Simulation summary

SevenNet-l3i5 (machine-learned potential) predicts that In$_{2}$PSb (R3m, no. 160) has an E$_{f}$ of -0.13 eV per atom.
LDA predicts that Ga$_{4}$Al$_{3}$SbAs$_{6}$ (R3m, no. 160) (P = 1.5 GPa) (remark: doubtful: the gap is so narrow that the bands may be crossed or inverted) has a calculated E$_{gap}$ of 0.11 eV.
PBEsol gives Ge$_{3}$Si$_{11}$ (R3m, no. 160) (uniaxial [0001] strain of -0.5%) (remark: doubtful: the gap is so narrow that the bands may be inverted) a harmonic average of the effective mass of holes over crystal directions of 0.194 m₀.
PET-MAD-S 1.6 (machine-learned potential) gives CuSbF$_{4}$ (Cmmm, no. 65) an atomic volume of 14.9 Å3/atom.
In the lab, unstrained Si3N4 (Fd-3m) shows a band gap of 5.05 eV. HSE06@PBE gives β-Si$_{3}$N$_{4}$ (+1% biaxial strain parallel to (0001)) a calculated smallest valence-to-conduction band gap at the same k-point of 6.023 eV.
r2SCAN gives Al$_{2}$In$_{2}$BiAs$_{2}$Sb (Pmm2, no. 25) an atomic volume of 29.4 Å3/atom.
PBEsol predicts that a 2D slab of VSnSe$_{4}$ (uniaxial strain of -2% parallel to the shortest primitive vector) has a D(E) averaged from about 0.2 eV below to about 0.2 eV above E$_{F}$ of 0.363 states/eV per atom, a ΔE vs. the undeformed cell of 1.747 meV atom⁻¹ and an in-plane uniaxial stress (+ tensile, − compressive) of -0.796 N/m.
r2SCAN predicts that MgLaAlO4 (I4mm) has a calculated smallest valence-to-conduction band gap at the same k-point of 3.475 eV.
r2SCAN gives AlInC3N6 (R3c) a CBM effective mass of 0.95 m₀.
CHGNet 0.3.0+D3(BJ) (machine-learned potential) predicts that LiC (Immm) (+1.2% biaxial strain in the (001) plane) has a ΔE vs. the undeformed cell of 1.055 meV atom⁻¹ and an average in-plane normal stress (+ tensile, − compressive) of 1.232 GPa.
PBEsol gives TaCrMoC3 (P3m1) (+2% biaxial strain in the (0001) plane) a D(E) averaged from about 0.2 eV below to about 0.2 eV above E$_{F}$ of 0.444 states/eV per atom, a spin polarisation near the Fermi level of -7.64 % and a largest local spin magnetic moment μ$_{spin}$ of 1.787 Bohr magnetons.
PBE+D3(BJ) predicts that MoSeTe (P3m1) (at 2 GPa) has a density of 7.966 g/cm3, an average nearest-neighbor distance of 2.597 angstrom and an average distance from the Mo site to its 6 nearest neighbors of 2.632 angstrom.
WC predicts that ScPtSn2 (P4/mmm) has a D(E) averaged from about 0.2 eV below to about 0.2 eV above E$_{F}$ of 0.486 states/eV per atom.
PBE gives NbV (Cmmm, no. 65) (ε$_{biax}$ = +2.4% in the (010) plane, all other strains zero) an average nearest-neighbor distance of 2.736 angstrom, a shortest Nb–neighbor distance in the first coordination shell of 2.736 angstrom and a distance from niobium to the furthest atom in its first coordination sphere of 3.286 angstrom.
LDA predicts that SnGeTe2 (R-3m) has an atomic volume of 27.9 Å3/atom.
PBE predicts that Pb$_{2}$AlTaO$_{6}$ (P4/mmm, no. 123) has a Debye temperature Θ$_{D}$ from the average sound velocity of 466.2 K.